Computed values

Q: What does LAK give for ZrIr2Pd (space group P4/mmm)?
A: The average DOS within approximately ±0.2 eV of the Fermi level is 0.658 states/eV per atom and the avg. Fermi velocity vF is 4.691 10⁵ m/s.

Task: estimate the SCAN+rVV10 result for In2O2Te (space group I4/mmm, tetragonal).
Answer: volume 17 Å3/atom

Q: What does hybrid DFT (HSE06) give for CdTlN3O6 (space group R3, rhombohedral)?
A: The calculated direct gap Eg,dir is 3.969 eV.

Q: What does DFT (r2SCAN) give for Ta2RuC (space group P63/mmc) (at 15 GPa)?
A: The volume is 13 Å3/atom.

Q: What does r2SCAN0 give for chalcopyrite magnesium silicon arsenide (-4.5% biaxial strain in the (100) plane)?
A: The calculated E_gap is 2.3 eV.
In the lab, unstrained MgSiAs2 (I-42d) shows an optical gap of 1.83 eV (at an unstated temperature).

Q: What does PET-OMat-S (machine-learned potential) give for ScInC3N6 (space group Cm)?
A: The volume is 12 Å3/atom.

Task: estimate the PET-MAD-S 1.6 (machine-learned potential) result for tetragonal yttrium disilicide.
Answer: Voigt–Reuss–Hill shear modulus 24.46 GPa, E_Hill 66.86 GPa, C11 120.0 GPa, C12 66.12 GPa, C13 74.46 GPa and C33 90.34 GPa

Q: What does DFT (r2SCAN) give for SrPtBr6 (space group R-3, rhombohedral)?
A: The bulk modulus B is 24 GPa.

Task: estimate the DFT (LDA) result for Zr6CrSb2 (space group P-62m, hexagonal) (-1.5% uniaxial strain along [1-100], other dimensions held).
Answer: calculated E_gap 0.0 eV

Q: What does DFT (r2SCAN) give for MoCu (space group R-3m)?
A: The average DOS within approximately ±0.2 eV of the Fermi level is 0.692 states/eV per atom, the avg. Fermi velocity vF is 6.100 10⁵ m/s and the ΔE relative to Pmma is 124.5 meV atom⁻¹.

Q: What does DFT-PBEsol give for Cd2SnSe3S (space group Cm, monoclinic)?
A: The hole effective mass (harmonic mean over directions) is 0.308 m_e.

Q: What does r2SCAN+rVV10 give for PbGe2Si5 (space group Pmm2) (remark: doubtful: the k-mesh, or the interpolation on it, may be too coarse)?
A: The real part of the complex refractive index at 589 nm is 4.685.

Q: What does DFT (LDA) give for VRh (space group Pmma, orthorhombic)?
A: The average DOS within approximately ±0.2 eV of the Fermi level is 1.397 states/eV per atom and the avg. Fermi velocity vF is 2.837 10⁵ m/s.

Task: estimate the PBEsol+DMFT result for Lu2MnIr4As3 (space group P-4m2, tetragonal) (remark: not the ground state).
Answer: largest long-lived d-shell local moment in the paramagnetic state 2.824 Bohr magnetons and largest equal-time local magnetic moment of any d shell 3.152 Bohr magnetons

Task: estimate the DFT (r2SCAN) result for ScGaAl2O6 (space group P-3m1, trigonal) (-1.5% uniaxial strain along [0001]).
Answer: mean strain normal to the load axis 0.400 %

Task: estimate the hybrid DFT (HSE06) result for CdSnCl6 (space group R-3).
Answer: calculated direct gap Eg,dir 3.342 eV, Voigt–Reuss–Hill shear modulus 13.56 GPa, E_Hill 34.00 GPa, C11 35.62 GPa, C12 9.55 GPa and C13 18.01 GPa

Q: What does SOGGA give for Ru3AgCu4 (space group Cm, monoclinic) (on the lattice of Co3AgCu4)?
A: The average DOS within approximately ±0.2 eV of the Fermi level is 0.912 states/eV per atom.

Q: What does optB88-vdW give for MoSbBi (space group C2/m, monoclinic) (remark: doubtful: it includes the strain energy of another functional's geometry)?
A: The formation energy per atom is 0.1 eV/atom.

Q: What does DFT (r2SCAN) give for Ti3Cr2N4 (space group C2/m, monoclinic) (at 4 GPa)?
A: The volume is 10 Å3/atom.

Task: estimate the r2SCAN+SOC result for Mo2WGe2 (space group P4/mbm).
Answer: average DOS within approximately ±0.2 eV of the Fermi level 0.726 states/eV per atom

Task: estimate the r2SCAN+D3(BJ) result for CF5NS2 (space group P-1, triclinic) (-1% biaxial strain in the (100) plane).
Answer: CBM effective mass 3.53 m_e

Q: What does DFT (r2SCAN) give for Cr2Co3Sn2 (space group R3m, rhombohedral) (remark: doubtful)?
A: The magnetic moment is 0.8 μB/atom.

Q: What does GW (G0W0@HSE06) give for MgBeZn4S6 (space group Cm, monoclinic) (+2% uniaxial strain along [100], other dimensions held)?
A: The calculated E_gap is 4.4 eV.

Task: estimate the DFT-PBEsol result for AgCu4In3 (space group P3m1, trigonal).
Answer: volume 17 Å3/atom

Task: estimate the GW (G0W0@r2SCAN) result for Cs2InBiBr6 (space group Fm-3m, cubic) (-2% biaxial strain in the (001) plane).
Answer: calculated E_gap 1.4 eV

Q: What does DFT-PBEsol give for ZnAl2Se2S2 (space group P-4, tetragonal)?
A: The CBM effective mass is 0.27 m_e.

Task: estimate the MS-PBEl result for PuIr2Si2 (space group P4/nmm) (remark: not the ground state).
Answer: magnetic moment 1.0 μB/atom

Q: What does HSE06+D3(BJ) give for C14H8Se2 (space group P2_1/c, monoclinic) (+2% biaxial strain in the (100) plane)?
A: The calculated E_gap is 3.2 eV.

Q: What does PET-OMat-S (machine-learned potential) give for Sr2Ni4Mg3Zn3 (space group P2/m, monoclinic) (remark: without LO-TO splitting)?
A: The maximum zone-center phonon frequency (no LO-TO splitting) is 340 cm⁻¹.

Task: estimate the DFT-PBEsol result for Mn6WFe (space group Amm2, orthorhombic) (remark: doubtful).
Answer: lowest q = 0 optical phonon frequency ν_opt (minus sign if imaginary) 76.27 cm⁻¹

Task: estimate the hybrid DFT (HSE06) result for Co3Si (space group P6_3/mmc, hexagonal) (+3% uniaxial strain along [1-100], other dimensions held).
Answer: calculated E_gap 0.0 eV
As measured, unstrained Co3Si (phase not stated) has a band gap of 0 eV (metallic, no gap).

Q: What does DFT-PBEsol give for Cr4PdAlS8 (space group F-43m, cubic) (spins parallel)?
A: The largest atomic spin magnetic moment is 2.736 Bohr magnetons, the average DOS within approximately ±0.4 eV of the Fermi level is 0.450 states/eV per atom and the spin polarization ratio near the Fermi energy is 65.70 %.